Simulation summary

[r²SCANh] Mg16OS15 (No. 217): calculated electronic band gap = 4.2 eV
[PBEsol ΔSCF, scaled to measurement] gadolinium aluminum garnet (Al5Gd3O12): predicted lowest Ce³⁺ 4f → 5d excitation energy = 2.58 eV
[vdW-DF-cx] Bi2SnTe4 (No. 166): magnetic moment per atom = 0.0 Bohr magnetons per atom
[r²SCAN+rVV10] Sc2Au2Sn (P4/mbm), (201) surface: WF = 3.8 eV
[r2SCAN] BRh3Sn (No. 127): incompressibility = 217 GPa
[the study of adsorption in HSE06+D4 (starting from r²SCAN's structures)] Al4Mo2Zr(101) (No. 139): adsorption energy of chlorine from HSE06 with the D4 dispersion correction = -1.62 eV
[LDA] HfN4Sc4 (No. 166), interstitial carbon: C–host binding energy for a single guest atom = 1.78 eV, change in cell volume induced by one extra carbon atom = 0.2 Å³, Δμ_tot of the cell upon incorporation of a single C atom = 0.00 Bohr magnetons
[r²SCANh] Bi7Ga16NbS32 (No. 79): calculated band-gap energy (incl. SOC) = 1.85 eV, density ρ = 4.45 g/cm^3, energy above the lowest-energy combination of other phases = 38 meV per atom
[HSE06] AuIn3O6 (No. 2): mean atomic volume = 12 Å3/atom
[r2SCAN] Lu17Al6VO36 (P1): shear elastic modulus = 80 GPa, modulus of elasticity = 209 GPa
[r2SCAN] Co4Cr (No. 87), dilute Cu dopant: copper heat of solution = -0.09 eV, E_sol(Cu) at the solubility limit = -0.09 eV, volume change per Cu solute atom = -0.5 Å³, heat of solution at saturation minus that from the element = 0.00 eV
[r2SCAN] BeO3Zn2(100) (No. 44): surface formation energy = 1.0 J/m2
[HSE06] luzonite-type Ga3InP4: magnetic moment per atom = 0.0 Bohr magnetons per atom
[r2SCAN] Mg3Al2 (P4132), (310) surface: surface formation energy = 0.8 J/m2
[r²SCAN+D4] GeO6Se2 (No. 14): shear elastic modulus = 30 GPa, modulus of elasticity = 73 GPa
[r2SCAN] As2LaNi2 (No. 129): E_form = -0.9 eV atom⁻¹
[r2SCAN] W3Cr5 (Amm2), (102) surface: surface formation energy = 3.2 J/m2
[the study of a defect (r²SCAN+rVV10, against HSE06's band edges)] Cl9NW2 (No. 14), interstitial beryllium: defect formation enthalpy at mid-gap EF under the growth conditions most favourable to the defect = 0.37 eV, interstitial formation energy at mid-gap (elemental reference) = -2.86 eV
[r²SCAN+rVV10] Ca5Hg3 (No. 140): density ρ = 5.53 g/cm^3, energy above the lowest-energy combination of other phases = 9 meV per atom, cohesive energy = 2.14 eV atom⁻¹, density of states at the Fermi level = 0.79 per eV per atom
[r²SCANh] Zn2SiO4 (R-3): E_form = -2.3 eV atom⁻¹ [experiment: formation enthalpy -1636.7 kJ/mol (298 K)]
[PBEsol] Ge24NiSc4V23 (No. 5): shear elastic modulus = 106 GPa, modulus of elasticity = 259 GPa
[r²SCAN+rVV10] Al7Ba2Mg (No. 21): density ρ = 3.36 g/cm^3, energy above the lowest-energy combination of other phases = -2 meV per atom, cohesive energy = 3.51 eV atom⁻¹, density of states at the Fermi level = 0.19 per eV per atom
[r2SCAN] CHf6N(2-1-12) (No. 163) (remark: on (2−1−12), next to Hf): r2SCAN dissociative adsorption energy of H2 (adjacent fragments) = -2.15 eV
[r²SCAN+U] FeLi4NbO12W2 (No. 1), neutral vacant oxygen site, in the oxygen-rich limit: E_f = 3.4 eV
[RPBE] AlCaCu2(10-11) (No. 166), slab: large: DFT-RPBE adsorption energy E_ads of Cl = -2.45 eV
[r2SCAN] RbScSe3Zn (No. 63): calculated electronic band gap = 2.0 eV
[G0W0 from r²SCAN] Al8GeO14 (Pmc21): calculated G₀W₀ gap = 5.51 eV
[r²SCAN+rVV10] YB4 (P4/mbm): E_form = -0.7 eV atom⁻¹ [experiment: formation enthalpy -261.7 kJ/mol (UB4 type, 298 K, reaction calorimetry with Pt)]
[r2SCAN] Ca6Sn2NF (Fm-3m), (221) surface (remark: may be polar): surface formation energy = 0.9 J/m2
[HSE06] GeLi2Te4Zn (No. 82): calculated minimum direct band gap = 2.10 eV
[r²SCAN+rVV10] Ba2CuPt (No. 38): density ρ = 7.41 g/cm^3, energy above the lowest-energy combination of other phases = 61 meV per atom, cohesive energy = 4.12 eV atom⁻¹, density of states at the Fermi level = 0.64 per eV per atom
[r2SCAN] La4Ga2O (I4/mmm): density ρ = 6.06 g/cm^3, energy above the lowest-energy combination of other phases = 71 meV per atom, cohesive energy = 4.69 eV atom⁻¹, density of states at the Fermi level = 0.58 per eV per atom